DFT results

Task: estimate the PBEsol result for Cs2Se (P63/mmc).
Answer: calculated band gap E_g 2.0 eV

Task: estimate the HSE06@PBE result for CsInSe3 (P21/c).
Answer: calculated band gap E_g 2.3 eV

Q: What does GW (G0W0 from PBE) give for Ti2O3 (R-3m)?
A: The calculated band gap E_g is 2.4 eV.
In experiments on Ti2O3 (corundum, R-3c), the band gap is 0.2 eV (optical conductivity).

Task: estimate the LDA result for HgCuH2O2 (P-4m2).
Answer: calculated band gap E_g 0.0 eV

Q: What does HSE06 give for MgSnN2 (P3m1)?
A: The calculated band gap E_g is 0.8 eV.
In experiments on MgSnN2 (alloy, Fm-3m), the band gap is 2.3 eV.

Q: What does HSE06@PBE give for ordered Hf0.25Zr0.75O2 (Amm2)?
A: The calculated band gap E_g is 6.2 eV.

Task: estimate the PBEsol result for LaScIn6 (P4/mmm).
Answer: calculated band gap E_g 0.0 eV

Q: What does LDA give for HfSi3C2Ge2 (P3m1) (at 12 GPa)?
A: The calculated band gap E_g is 0.0 eV.